Calculated properties

crystal  symmetry  case  experiment  theory  computed band gap [eV]
ZrSnS4  #164  superlattice with 2/2 periodicity  -  HSE06+D3(BJ)  1.79
K2PbSe2O8  #166  -  -  DFT-HSE06  5.32
Ti2VMoN2  #44  ε = -3% along [001], all other strain components zero  -  DFT-PBEsol  0.00
weberite-type La3TaO7  #63  -2% [010] uniaxial strain  unstrained La3TaO7 (orthorhombic weberite, Cmcm): band gap 4.6 eV  DFT-HSE06  4.94
Ti4ZnInO2  P-6m2  +2.4% biaxial strain in the (10-10) plane  -  HISS  0.00
ZrNbMoN3  #182  -  -  DFT-HSE06  0.00
LaNi2P2  #139  (001) plane strained biaxially by +1%  unstrained LaNi2P2 (I4/mmm): band gap 0 eV (metallic, no gap)  DFT-HSE06  0.00
Cs2Li3At5  #12  -  -  optB88-vdW  2.94
Sc2Ni2Si  #71  (001) plane strained biaxially by -0.75%  -  DFT (LDA)  0.00
Co4Ti3Fe  Im-3m  on the lattice of Co4Mn3Fe  -  DFT-r2SCAN  0.00
K5AuBr4  C2/m  -  -  DD-PBE0  5.33
chalcostibite CuSbS2  #62  +2.4% [100] uniaxial strain  CuSbS2 (Pnma): optical gap 1.5 eV (surface oxidised to antimony oxide, optical measurements)  DFT-HSE06  1.67
Ta2O5  #65  under 6 GPa  Ta2O5 (phase not stated) at ambient pressure: band gap 4.0 eV (approximate)  DFT-HSE06  3.62
MgBeC4  #65  -  -  HSE12  3.65
MgLa3O  #221  -  -  DFT-HSE06  0.00
Ti3AuZn2  P4mm  -  -  HSE03  0.00